DFT results

| Formula | Symmetry | System | Theory | Remark | V/N [Å3/atom] | measured |
|---|---|---|---|---|---|---|
| Rb2AsOF5 | I4mm, #107 | +0.5% biaxial strain in the (110) plane | PBEsol | - | 18 | - |
| Al2Co2Ge | P-3m1, #164 | - | SevenNet-0 (machine-learned potential) | - | 13 | - |
| Mo2SSe3 | C2/m, #12 | - | GFN1-xTB (tight binding) | doubtful: it relaxed to a cell whose proportions differ from the given one's by over 8% | 20 | - |
| RuTaLiSi | F-43m, #216 | - | SCAN | - | 13 | - |
| Zn2AuAgZr2 | P-6m2, #187 | at 5 GPa | HSE06 | - | 17 | - |
| CdZn4Se4Te | Imm2 | - | HSE06 | - | 25 | - |
| CuNiRhHf | Pmmm, #47 | -0.8% biaxial strain in the (001) plane | r²SCAN | - | 14 | - |
| gallium(II) sulfide (GaS) | R-3m, #166 | - | MACE-MPA-0+D3(BJ) (machine-learned potential) | - | 22 | GaS (P63/mmc): volume = 21.57 Å³/atom (diffraction) |
| HfAgGa | P-6m2 | - | r²SCAN | - | 18 | - |
| aluminium vanadate (AlVO4) | F-43m, #216 | - | PBEsol | - | 21 | - |
| Hf3STe5 | P3m1, #156 | - | LDA | - | 26 | - |
| RbYS2 | P-3m1 | - | PBEsol | - | 27 | RbYS2 (R-3m): volume = 26.95 Å³/atom (302 K, diffraction) |
| InCo | Pm-3m, #221 | - | optPBE-vdW | - | 15 | - |
| Bi2In3ScO4 | Amm2, #38 | - | HSE06 | - | 19 | - |
| cubic gallium nitride | - | - | PBEsol+D4 | - | 11 | GaN (P63mc): volume = 11.52 Å³/atom (diffraction) |
| Ga3AlN4 | P3m1 | -2.4% biaxial strain in the (0001) plane | LDA | - | 10 | - |